Simulation summary

sodium hydride (Fm3̄m) was studied in LDA, where its bulk modulus equals 28 GPa. When it is measured, the bulk modulus is 19.4 GPa (powder, high-pressure X-ray diffraction).
B₂InP₂Sb (P3m1) was studied in PET-OMat-S (machine-learned potential), where its bulk modulus equals 85 GPa.
Within PET-OMat-S (machine-learned potential), Sc₂Te₄Zr (Cmmm) is found to have a bulk modulus of 49 GPa.
Within PBEsol, CuGe₄Ni (R3̄m) is found to have a bulk modulus of 110 GPa.
MgNb2Ir3 (P4/mmm) was studied in PET-OMat-S (machine-learned potential), where its bulk modulus equals 187 GPa.
Within HSE06, NbRuTi₃ (R3m) is found to have a bulk modulus of 166 GPa.
TiReS3Se (P3m1) was studied in rVV10, where its bulk modulus equals 50 GPa.
Within PBEsol, AuInSn (P4₂/mmc) is found to have a bulk modulus of 74 GPa.
AsIn₄PSb₂ (Cm) was studied in PBEsol, where its bulk modulus equals 50 GPa.
Within r²SCAN, O₄ScW (Cmmm) is found to have a bulk modulus of 221 GPa.
Within PBEsol, AlAu₂InZn (P3m1) is found to have a bulk modulus of 97 GPa.
Within PBEsol, AlCu₂GaS₃Se (P1) is found to have a bulk modulus of 85 GPa.
Within HISS, InWZr₂ (P4/mmm) is found to have a bulk modulus of 138 GPa.
Cl₆LuSb (C2) was studied in rVV10, where its bulk modulus equals 14 GPa.
Within MACE-MPA-0 (machine-learned potential), CaGeHPt (P4/nmm) is found to have a bulk modulus of 63 GPa.
Within HSE06, TaW₅ (Cmmm) is found to have a bulk modulus of 310 GPa.
Within PBEsol, Cu₂GaMn (P4/mmm) (remark: not the ground state) is found to have a bulk modulus of 149 GPa.
As₂InNaO₇ (C2) was studied in SevenNet-l3i5 (machine-learned potential), where its bulk modulus equals 85 GPa.
AlCuHf₂ (Pmmm) was studied in PBEsol, where its bulk modulus equals 124 GPa.
CdGaNi₂ (P4/mmm) was studied in HSE06, where its bulk modulus equals 136 GPa.
CuSnZr (P6₃mc) was studied in PBEsol, where its bulk modulus equals 119 GPa.
CaF₈Pb₃ (Pm3̄m) was studied in PBEsol, where its bulk modulus equals 78 GPa.
FeLa₂NiO₆ (R3̄) was studied in r²SCAN (remark: doubtful), where its bulk modulus equals 181 GPa.
Ba₃HfO₉Zr₂ (P3̄m1) was studied in MACE-MPA-0 (machine-learned potential), where its bulk modulus equals 153 GPa.
FeMn₅ (P6̄2m) was studied in MACE-MPA-0 (machine-learned potential), where its bulk modulus equals 235 GPa.
Within PET-OMAD-S (machine-learned potential), CdCu₂Zn₄ (I4/mmm) is found to have a bulk modulus of 98 GPa.
Co4As2P2SeS3 (P1) was studied in PBE0-1/3, where its bulk modulus equals 144 GPa.
Within PBEsol, Ge₂SiTi₃Zn₆ (C2/m) is found to have a bulk modulus of 124 GPa.
Al₂GaIn₃N₆ (P3m1) was studied in PET-MAD-S 1.6+D3(BJ) (machine-learned potential), where its bulk modulus equals 171 GPa.
CuIn₂ (Fm3̄m) was studied in PET-OMAD-S (machine-learned potential), where its bulk modulus equals 67 GPa.
MgN₄Th₂Zn (Pmm2) was studied in rVV10+SOC, where its bulk modulus equals 102 GPa.
Mo₂S₅SeTa (P3m1) was studied in rVV10, where its bulk modulus equals 56 GPa.